Q: What does GGA-PBEsol give for In2Al2P3Sb [Pm, No. 6]?
A: The bulk modulus is 64 GPa.

Task: estimate the LDA result for Bi3InN4 [Pm-3m, No. 221].
Answer: bulk modulus 151 GPa

Q: What does MACE-MPA-0 (machine-learned potential) give for SnZn3Zr4O12 [Im-3, No. 204]?
A: The bulk modulus is 172 GPa.

Experiment gives BP (F-43m) a bulk modulus of 172 GPa.
Task: estimate the MACE-MPA-0 (machine-learned potential) result for zincblende boron phosphide [F-43m, No. 216].
Answer: bulk modulus 149 GPa

When CsCl (Pm-3m) is measured, the bulk modulus is 18.2 GPa (isothermal, zero pressure).
Task: estimate the r2SCAN+D3(BJ) result for rocksalt cesium chloride [Fm-3m, No. 225].
Answer: bulk modulus 16 GPa

Q: What does r2SCAN+rVV10 give for Ge2ScInS5 [P3m1, No. 156]?
A: The bulk modulus is 32 GPa.

Q: What does SevenNet-l3i5 (machine-learned potential) give for BaNbO3 [P63/mmc, No. 194]?
A: The bulk modulus is 112 GPa.

Task: estimate the optB88-vdW result for TaVMo [P3m1, No. 156].
Answer: bulk modulus 208 GPa

Task: estimate the Tersoff (force field) result for GeSi13 [Cm, No. 8].
Answer: bulk modulus 96 GPa

Q: What does GGA-PBEsol give for Sn6S5Se [P-3m1] (on the lattice of Pb6S5Se)?
A: The bulk modulus is 42 GPa.

Task: estimate the PET-MAD-S 1.6 (machine-learned potential) result for CdHgS2 [P4/mmm].
Answer: bulk modulus 74 GPa

Task: estimate the PET-OMat-S (machine-learned potential) result for W2CrO9 [P4/mmm, No. 123].
Answer: bulk modulus 154 GPa

Task: estimate the PET-MAD-S 1.6 (machine-learned potential) result for HgSrN [P42/mmc, No. 131].
Answer: bulk modulus 58 GPa

Task: estimate the PET-MAD-S 1.6 (machine-learned potential) result for Au4NI [I-4m2].
Answer: bulk modulus 91 GPa

As measured, AgGaTe2 (I-42d) has a bulk modulus of 41.2 GPa (by x-ray diffraction under pressure, on a powder).
Task: estimate the GGA-PBE result for AgGaTe2 (silver gallium telluride) [I-42d, No. 122].
Answer: bulk modulus 43 GPa

Task: estimate the GGA-PBEsol result for Ba3Bi2O6 [I4/mmm].
Answer: bulk modulus 78 GPa

In experiments on Sn (I41/amd), the bulk modulus is 52 GPa.
Q: What does GGA-PBEsol give for Sn [P6/mmm]?
A: The bulk modulus is 56 GPa.

Task: estimate the PET-OMat-S (machine-learned potential) result for In3Al4P3As4 [R3m].
Answer: bulk modulus 63 GPa

Q: What does PET-MAD-S 1.6 (machine-learned potential) give for GePbCSn [Pmm2, No. 25] (remark: doubtful: it relaxed to a cell whose proportions differ from the given one's by over 8%)?
A: The bulk modulus is 66 GPa.

Q: What does MACE-MPA-0 (machine-learned potential) give for V3Mn3Ga2N2 [P-4m2, No. 115]?
A: The bulk modulus is 145 GPa.

Task: estimate the SevenNet-l3i5 (machine-learned potential) result for CSn9 [I-4].
Answer: bulk modulus 45 GPa

Task: estimate the SevenNet-l3i5 (machine-learned potential) result for BiRuFe2O6 [R3, No. 146].
Answer: bulk modulus 137 GPa

Q: What does MACE-MPA-0 (machine-learned potential) give for PbAs2O6 [P-31m, No. 162] (on the lattice of HgAs2O6)?
A: The bulk modulus is 168 GPa.

Experiment gives WMnO4 (P2/c) a bulk modulus of 131 GPa (single crystal, high-pressure single-crystal diffraction of Macavei and Schulz).
Task: estimate the GGA-PBE result for WMnO4 [Cmmm, No. 65].
Answer: bulk modulus 127 GPa